## BeCu2GeSe2S2 [C2, #5]
HSE results
formation energy: -0.54 eV per atom

## TiMoAl [P63/mmc, #194]
MS2 results
formation energy: -0.27 eV per atom

## Hg3SSeTe [Imm2, #44]
PET-OMat-S (machine-learned potential) results
formation energy: -0.14 eV per atom

## Mg2HgO3 [P-6m2, #187]
AM05 results
remark: doubtful: it includes the strain energy of another functional's geometry
formation energy: -1.63 eV per atom

## Ti3GaB [Pm-3m, #221]
optB88-vdW results
formation energy: -0.42 eV per atom

## LaAu2ZnGa [I-4m2, #119]
HSE results
remark: doubtful: it includes the strain energy of another functional's geometry
formation energy: -0.64 eV per atom

## In2GaNSb2 [P3m1, #156]
r²SCAN results
formation energy: 0.10 eV per atom

## CoPt2NiSi2 [R3m, #160]
HSE results
formation energy: -0.49 eV per atom

## Ti3RePt2 [P4/mmm, #123]
r2SCAN+rVV10 results
formation energy: -0.82 eV per atom

## IrAg2CuAl4 [P3m1, #156]
vdW-DF3-opt2 results
formation energy: -0.28 eV per atom

## Na4Br3I [Pm-3m, #221]
PET-OMAD-S (machine-learned potential) results
formation energy: -1.57 eV per atom

## CaH2 [P42/mnm]
r²SCAN results
formation energy: -0.55 eV per atom
experiment: CaH2 (Pnma): formation enthalpy = -181 kJ/mol

## MgMnO3 ilmenite
GGA-PBEsol results
remark: not the ground state
formation energy: -2.20 eV per atom

## TaWTi2C4 [R3m, #160]
HSE results
formation energy: -0.68 eV per atom

## Cu3PSe4 [P-43m]
vdW-DF3-opt1 results
formation energy: -0.09 eV per atom

## W2V3C5 [P-6m2, #187]
WC results
remark: doubtful: it includes the strain energy of another functional's geometry
formation energy: -0.22 eV per atom

## ZrPdSi [F-43m]
PET-OMAD-S (machine-learned potential) results
formation energy: -0.81 eV per atom

## Na2YScSe3S [Pm]
r2SCAN+D3(BJ) results
remark: doubtful: it includes the strain energy of another functional's geometry
formation energy: -2.00 eV per atom

## SnGe3Si8 [P3m1, #156]
GGA-PBEsol results
formation energy: 0.06 eV per atom

## Ti2Ge [I4/mcm, #140]
rev-vdW-DF2 results
formation energy: -0.53 eV per atom

## RhClBr2 [C2/m]
r2SCAN+D3(BJ)-ATM results
formation energy: -0.82 eV per atom

## K2SrOsO6 [Fm-3m, #225]
HSE results
formation energy: -1.54 eV per atom

## ZrNbTa2Ge2 [P4mm, #99]
TM results
formation energy: -0.58 eV per atom

## Ba3Al2Zn [P4/mmm]
AM05 results
formation energy: -0.04 eV per atom

## CuPd2In3 [P4/mmm, #123]
rVV10 results
formation energy: -0.25 eV per atom

## Rb5NaSOTe [P4mm, #99]
r2SCAN+D3(BJ)-ATM results
remark: doubtful: it includes the strain energy of another functional's geometry
formation energy: -1.15 eV per atom

## ScPdZnSn [F-43m, #216]
r²SCAN results
formation energy: -0.57 eV per atom

## LiIrSe2 [R-3m]
r²SCAN results
formation energy: -0.68 eV per atom

## Ta3RhPt2 [P4/mmm, #123]
WC results
formation energy: -0.60 eV per atom

## Mg3ZnO4 [P4/mmm, #123]
HSE results
remark: doubtful: it includes the strain energy of another functional's geometry
formation energy: -2.50 eV per atom

## CaCuGe [P4/nmm]
HSE results
formation energy: -0.44 eV per atom

## BiGaO3 [R-3]
DFT-LDA results
remark: doubtful: it relaxed to a cell whose proportions differ from the given one's by over 8%
formation energy: -1.80 eV per atom